Computed values

According to LDA, the (11-20) face of Cd2SSe (P3m1) (d_slab = 6.3 Å) has an ionization energy of 6.07 eV.
Measurements on bulk SiO2 (P42/mnm) find an optical gap of 8.75 eV (single crystal, 290 K, optical absorption threshold). According to PBE0@PBE, the (0001) face of quartz (SiO2) (P3_221) (d_slab = 7.3 Å) has a computed minimum direct energy gap of 6.454 eV.